Calculated properties

* La8As4Sb3P [I4/mmm]: SOGGA average volume per atom 29.8 Å^3/atom
* Ru-Ni-Ag-Al compound RuNiAg2Al6 [Amm2]: PBEsol density of electronic states g(E) within roughly 0.2 eV on either side of the Fermi level 0.341 states/eV per atom
* lithium copper fluoride (Li3CuF6) [R3]: SevenNet-0 (machine-learned potential) bulk modulus K 53 GPa
* barium scandium tantalum oxide (Ba2ScTaO6) [P4/mmm], -1% [001] uniaxial strain: r2SCAN theoretical E_gap 1.46 eV; vs observed: unstrained Ba2ScTaO6 (Fm-3m): band gap = 4.66 eV (powder, diffuse reflectance)
* Cu-Ag compound Cu8Ag3 [C2/m]: r2SCAN density ρ 9.575 g/cm^3, mean nearest-neighbor separation 2.611 Å, lattice constant a 8.453 Å, cell parameter along the b axis 3.673 Å, unit-cell edge length c 9.661 Å, interaxial angle β in the conventional cell 105.8 °
* Pd-In compound Pd7In [I4/mmm], -4.5% [001] uniaxial strain: r2SCAN (remark: doubtful) strain energy 6.273 meV per atom
* Be3Hg3SeTe5 [P3m1]: MACE-MPA-0 (machine-learned potential) wavenumber of the lowest-lying optical phonon at the Brillouin zone centre (negative if imaginary) 14.14 cm-1
* ω-Mo: PBEsol (remark: doubtful: the cell is unstable against strain in DFT) elastic tensor component C11 324.9 GPa, elastic tensor component C12 252.9 GPa, elastic tensor component C13 142.2 GPa, elastic tensor component C33 561.0 GPa, elastic tensor component C44 -49.43 GPa